First-principles data

DFT (r2SCAN) gives ScMgHf₂N [P4/mmm] a volume of 18 Å^3/atom.
DFT (r2SCAN) gives Ba₆RuAg [P-31c] a volume of 51 Å^3/atom.
As measured, UB12 (Fm-3m) has a volume of 8.01 Å³/atom (diffraction). DFT (r2SCAN) gives UB12 [Fm-3m] a volume of 8 Å^3/atom.
r²SCAN+U gives CrF₃ [P4/mbm] a volume of 13 Å^3/atom.